| compound | symmetry | system | functional | driving force to decompose in water at pH 0 and 0.2 V [eV per atom] | share of its atoms other than O and H that dissolve or leave as gas at pH 0 and 0.2 V [%] | volume of the solids with oxygen that it turns into at pH 0 and 0.2 V, over its own |
|---|---|---|---|---|---|---|
| Re2B3 | P63/mmc | pH: 0 | a Pourbaix diagram (r2SCAN, with tabulated energies of ions and oxides) | 1.77 | 60 | 0.0 |